Computed values

Sn₂Ag₃Ni₃ (No. 99), under 10 GPa pressure / PBE / a-axis length 3.139 angstrom / lattice parameter c 12.22 angstrom / density 10.17 g/cm3 / average nearest-neighbor distance ⟨d_NN⟩ 2.649 angstrom / mean first-shell distance at the Ni site 2.788 angstrom
WTaO₄ (No. 187), (0001) biaxial strain, ε = -0.75% / rVV10 / a-axis length 2.907 angstrom / lattice parameter c 9.857 angstrom / density 9.871 g/cm3 / average nearest-neighbor distance ⟨d_NN⟩ 2.075 angstrom / distance from tungsten to the closest atom in its first coordination shell 2.078 angstrom / first-shell W bond distance (max.) 2.078 angstrom
SnCd₃S₄ (No. 221) / MS2 / electronic density of states near the Fermi level (within about 0.2 eV) 0.144 states/eV per atom
silicon dioxide (No. 180) / PBE / CBM effective mass 0.52 m0 [experiment: SiO2 (amorphous): electron mass 0.5 m_e (film, tunnelling effective mass, thermally grown thin oxide, Fowler-Nordheim tunnelling)]
wurtzite zinc(II) oxide (No. 186), uniaxial [1-100] strain of -1.6% / r2SCAN+D3(BJ)-ATM / strain energy 1.082 meV atom⁻¹ / applied uniaxial stress (σ > 0 for tension) -1.816 GPa
rock-salt lithium iodide / PBE (remark: without LO-TO splitting) / maximum zone-center phonon frequency (no LO-TO splitting) 120 cm-1 [experiment: LiI (Fm-3m): highest zone-centre phonon 144 cm⁻¹ (film, far-infrared transmission)]
WVSeTe3 (P3m1) / rev-vdW-DF2 / atomic volume 24 Å³ per atom
Pb₃CaS₂Se₂ (No. 166) / PBE / CBM effective mass 0.18 m0
GeSb2S4 (I-4m2) / LDA (remark: doubtful: it includes the strain energy of another functional's geometry) / formation enthalpy -0.3 eV per atom
demicheleite-(Br) (BiSBr) (Pnma), -1.5% biaxial strain in the (100) plane / HSE06@PBE / calculated VBM–CBM gap 2.6 eV [experiment: unstrained BiSBr (Pnma): optical gap 1.96 eV (optical absorption)]
SnSi₁₁ (No. 146), (0001) biaxial strain, ε = +3% / LDA / a-axis length 6.888 angstrom / lattice parameter c 18.98 angstrom / density 2.733 g/cm3 / average nearest-neighbor distance ⟨d_NN⟩ 2.383 angstrom / distance from tin to the closest atom in its first coordination shell 2.542 angstrom / first-shell Sn bond distance (max.) 2.578 angstrom
Sn₂NiCu₃Ag₂ (No. 6), uniaxial [001] strain of +1% / PBEsol / electronic density of states near the Fermi level (within about 0.2 eV) 0.353 states/eV per atom / strain energy 0.509 meV atom⁻¹ / applied uniaxial stress (σ > 0 for tension) 1.064 GPa